CaFe2O4-type NaTi2O4: theory against experiment

### Volume
| source | value | notes |
|---|---|---|
| r2SCAN+U | 10.52 Å³/atom | calculated |
| WC | 10.37 Å³/atom | calculated |
| r²SCAN | 10.43 Å³/atom | calculated |
| SevenNet-l3i5 (machine-learned potential) | 10.75 Å³/atom | calculated |
| vdW-DF2 | 11.13 Å³/atom | calculated |
| GGA-PBEsol | 10.36 Å³/atom | calculated |
| experiment | 10.51 Å³/atom | diffraction |